Simulation summary

r2SCAN+D3(BJ)-ATM predicts that Cu_Zn in Zn2AlNO2 (Cmc21) (1 in 12) has a calculated largest spacing between adjacent energy levels near the Fermi level of 1.066 eV and a calculated energy separation between the highest filled and lowest empty states of 0.726 eV. GW (G₀W₀@r2SCAN) predicts that Br_F in Ag2H2OFI (P21) (1 in 4) has a calculated largest spacing between adjacent energy levels near the Fermi level of 2.902 eV and a calculated energy separation between the highest filled and lowest empty states of 2.902 eV. SCAN predicts that Pb_Sc in thortveitite (Sc2Si2O7) (C2/m) (25% Pb) has a calculated largest spacing between adjacent energy levels near the Fermi level of 3.088 eV and a calculated energy separation between the highest filled and lowest empty states of 0.000 eV. HSE predicts that a neutral Na vacancy (site 2 of 3) in Na5NpO6 (C2/m) (36-atom cell) (remark: doubtful: the k-mesh, or the interpolation on it, may be too coarse) has a calculated largest spacing between adjacent energy levels near the Fermi level of 2.558 eV and a calculated energy separation between the highest filled and lowest empty states of 0.000 eV. r²SCAN predicts that neutral V_Se in CoPSe (P213) (48-atom cell) has a calculated largest spacing between adjacent energy levels near the Fermi level of 0.499 eV and a calculated energy separation between the highest filled and lowest empty states of 0.499 eV. r²SCAN gives MgCd2ZnSe4 (P-42m) a calculated largest spacing between adjacent energy levels near the Fermi level of 1.676 eV and a calculated energy separation between the highest filled and lowest empty states of 1.676 eV. HSE gives Bi_Ge in Ta2GeO6 (Cc) (1 in 4) a calculated largest spacing between adjacent energy levels near the Fermi level of 3.239 eV and a calculated energy separation between the highest filled and lowest empty states of 0.000 eV. rVV10 predicts that La3BiO3 (C2/m) has a calculated largest spacing between adjacent energy levels near the Fermi level of 0.511 eV and a calculated energy separation between the highest filled and lowest empty states of 0.511 eV. LDA predicts that K2PbZrTe4 (P2/m) has a calculated largest spacing between adjacent energy levels near the Fermi level of 0.211 eV and a calculated energy separation between the highest filled and lowest empty states of 0.211 eV. HISS gives Br substituting for S (site 2 of 4) in RbVP2S7 (C2) (1 in 28) (remark: doubtful) a calculated largest spacing between adjacent energy levels near the Fermi level of 1.874 eV and a calculated energy separation between the highest filled and lowest empty states of 1.874 eV. PBEsol+D3(BJ) gives beta-InSe (P63/mmc) a calculated largest spacing between adjacent energy levels near the Fermi level of 0.340 eV and a calculated energy separation between the highest filled and lowest empty states of 0.340 eV. Measurements on it find a band gap of 1.28 eV. HSE predicts that Ba2BiTaO6 (R-3) has a calculated largest spacing between adjacent energy levels near the Fermi level of 3.607 eV and a calculated energy separation between the highest filled and lowest empty states of 3.607 eV. Experimentally, Ba2BiTaO6 (R-3) has a band gap of 3.2 eV (film, 40 nm, optical absorption). HSE gives Ir_Ge in GeS2 (I-42d) (10% Ir) (remark: doubtful) a calculated largest spacing between adjacent energy levels near the Fermi level of 0.672 eV. In the lab, undoped GeS2 (amorphous, glass) shows an optical gap of 3.2 eV (approximate). DD-PBE0 gives Ge substituting for Zn in wurtzite ZnSe (P63mc) (1 in 18) a calculated largest spacing between adjacent energy levels near the Fermi level of 1.723 eV and a calculated energy separation between the highest filled and lowest empty states of 1.723 eV. Measurements on undoped ZnSe (wurtzite, P63mc) find a band gap of 2.8 eV (300 K, direct). DD-RSH-CAM predicts that neutral Ge_i in Ge2VF8 (C2/m) (33-atom cell) (remark: doubtful) has a calculated largest spacing between adjacent energy levels near the Fermi level of 3.789 eV. DD-RSH-CAM gives NaGaBr4 (Pnma) a calculated largest spacing between adjacent energy levels near the Fermi level of 6.747 eV and a calculated energy separation between the highest filled and lowest empty states of 6.747 eV. DD-RSH-CAM gives Sr_Ba in Ba2CdWO6 (I4/m) (1 in 6) a calculated largest spacing between adjacent energy levels near the Fermi level of 5.772 eV and a calculated energy separation between the highest filled and lowest empty states of 5.772 eV. HSE predicts that W_Ge in alpha-quartz GeO2 (1 in 9) has a calculated largest spacing between adjacent energy levels near the Fermi level of 3.817 eV, a calculated energy separation between the highest filled and lowest empty states of 1.259 eV, a cell spin magnetic moment of 2 μB and a max. atomic spin moment m_s of 0.935 μB. In the lab, undoped GeO2 (hexagonal, quartz type, P3121) shows a band gap of 6.6 eV. PBEsol+U predicts that neutral V_O (site 2 of 4) in NaCu2H2Se2O10 (C2/m) (34-atom cell) (remark: doubtful: the run may have ended in a false, metastable or unconverged electronic or spin state) has a calculated largest spacing between adjacent energy levels near the Fermi level of 1.738 eV and a calculated energy separation between the highest filled and lowest empty states of 0.026 eV. LDA predicts that Cd substituting for Tl in RbTlIn2I4 (P2/m) (1 in 4) has a calculated largest spacing between adjacent energy levels near the Fermi level of 0.986 eV and a calculated energy separation between the highest filled and lowest empty states of 0.000 eV. sX-LDA predicts that Mo substituting for Ti in ilmenite NiTiO3 (R-3) (1 in 8) (remark: not the ground state; doubtful) has a calculated largest spacing between adjacent energy levels near the Fermi level of 2.248 eV, a calculated energy separation between the highest filled and lowest empty states of 1.717 eV, a cell spin magnetic moment of 14 μB and a max. atomic spin moment m_s of 1.808 μB. HSE gives HfZrGe2O8 (Pm) a calculated largest spacing between adjacent energy levels near the Fermi level of 3.846 eV and a calculated energy separation between the highest filled and lowest empty states of 3.846 eV. rev-vdW-DF2 gives W substituting for Mo in Sr2MoO5 (C2/m) (1 in 4) a calculated largest spacing between adjacent energy levels near the Fermi level of 2.576 eV and a calculated energy separation between the highest filled and lowest empty states of 2.576 eV. HISS predicts that Na_Ca (6-fold site) in Ca2LaRuO6 (Pc) (1 in 8) (remark: not the ground state; doubtful) has a calculated largest spacing between adjacent energy levels near the Fermi level of 1.696 eV. r2SCAN0 gives Cu_Ag (site 1 of 3) in Y3Ag4InS8 (C2/m) (1 in 8) a calculated largest spacing between adjacent energy levels near the Fermi level of 2.892 eV and a calculated energy separation between the highest filled and lowest empty states of 2.892 eV. WC gives Bi_Te in γ-TeO2 (1 in 8) a calculated largest spacing between adjacent energy levels near the Fermi level of 2.898 eV and a calculated energy separation between the highest filled and lowest empty states of 0.000 eV. As measured, undoped TeO2 (amorphous) has an optical gap of 3.44 eV. r²SCAN predicts that a neutral Li interstitial in CuGaSiSe4 (I-4) (35-atom cell) has a calculated largest spacing between adjacent energy levels near the Fermi level of 1.802 eV and a calculated energy separation between the highest filled and lowest empty states of 0.000 eV. HSE gives Nb_Zr in a sheet of ZrTiS4 (1 in 6) a calculated largest spacing between adjacent energy levels near the Fermi level of 0.980 eV and a calculated energy separation between the highest filled and lowest empty states of 0.000 eV. r2SCANh predicts that ZnIn2VO6 (P1) has a calculated largest spacing between adjacent energy levels near the Fermi level of 2.131 eV, a calculated energy separation between the highest filled and lowest empty states of 2.131 eV and a max. atomic spin moment m_s of 0.996 μB. HSE predicts that Si substituting for P (site 2 of 4) in InAl5P4Sb2 (P1) (1 in 12) has a calculated largest spacing between adjacent energy levels near the Fermi level of 0.860 eV and a calculated energy separation between the highest filled and lowest empty states of 0.000 eV. LDA gives neutral Zr_Ba (site 2 of 2) in Ba3ZrTi2O9 (P-3m1) (30-atom cell) (remark: doubtful: the moment doesn't fit the electron count, so bands are partly filled on this k-mesh) a calculated largest spacing between adjacent energy levels near the Fermi level of 1.946 eV and a calculated energy separation between the highest filled and lowest empty states of 0.000 eV. HSE predicts that Mg substituting for Cu (site 1 of 2) in Cu2NiSnO4 (P2/m) (1 in 8) (remark: doubtful: the moment doesn't fit the electron count, so bands are partly filled on this k-mesh) has a calculated largest spacing between adjacent energy levels near the Fermi level of 1.550 eV, a calculated energy separation between the highest filled and lowest empty states of 0.000 eV, a cell spin magnetic moment of 8 μB and a max. atomic spin moment m_s of 1.739 μB.